Calculated properties

| crystal | space group | case | method | remark | result | expt. |
|---|---|---|---|---|---|---|
| Al₂BPAs₂ | P3m1 | (0001) in-plane biaxial strain of -0.5% | HSE06 | - | computed minimum direct band gap 1.160 eV | - |
| BaMgTe2 | Cm | - | LDA | - | V/N 32.2 Å³ per atom | - |
| Ta₂ZrCN₂ | Pm | - | HISS | - | computed band-gap energy 0.00 eV | - |
| SrNiF6 | R-3m | -4.5% biaxial strain in the (11-20) plane | r2SCAN | - | unit-cell edge length a 6.949 angstrom; c 6.327 angstrom; ρ 4.701 g/cm3; average nearest-neighbor distance 1.852 angstrom; minimum first-shell distance around Ni 1.756 angstrom; maximum first-shell Ni–neighbour separation r_max 1.766 angstrom | unstrained SrNiF6 (R-3m): a = 7.074, c = 6.656 Å (diffraction) |
| TiNbMn₄ | F4̄3m | - | SevenNet-0 (machine-learned potential) | without LO-TO splitting | highest Γ-point phonon frequency 276 1/cm | - |
| NbSn₃Se₈ | P2/m | - | HSE06+D3(BJ) | - | formation energy -0.51 eV/atom | - |
| TiRh₂ | Cmmm | (001) in-plane biaxial strain of +0.5% | r2SCAN | without LO-TO splitting | highest Γ-point phonon frequency 273 1/cm | - |
| NaSbTe2 | P4mm | - | HSE06 | - | computed minimum direct band gap 0.313 eV | NaSbTe2 (alloy, Fm-3m): band gap = 0.47 eV |
| tetragonal TlInTe2 | I4/mcm | - | r2SCAN | - | wavenumber of the lowest-lying optical phonon at the Brillouin zone centre (negative if imaginary) 15.15 1/cm | - |
| CaPdAu₄ | F4̄3m | - | LDA | - | formation energy -0.38 eV/atom | - |
| MnIn | P6/mmm | -1% axial strain in the [112̄0] direction | HSE06 | - | magnetic moment 1.99 μB per atom | - |
| M'-LuTaO₄ | P2/c | - | WC | doubtful: it includes the strain energy of another functional's geometry | formation energy -3.28 eV/atom | - |
| MgAgCu₂ | I4/mmm | - | LDA | - | average DOS within approximately ±0.2 eV of the Fermi level 0.287 states/eV per atom; avg. Fermi velocity vF 11.62 10⁵ m/s | - |
| tetragonal YNbO4 | I41/a | +0.8% biaxial strain in the (001) plane | r2SCAN-L | - | strain-induced change in total energy 1.329 meV per atom; mean in-plane stress σ∥ (positive = tensile) 2.577 GPa | - |
| MgCdPd₃Si | R3m | -1.6% axial strain in the [11̄00] direction | r2SCAN | - | V/N 16.1 Å³ per atom | - |
| CsKBiF6 | P3m1 | - | PBEsol | - | max. Γ phonon freq. (computed cell) 460.3 1/cm | - |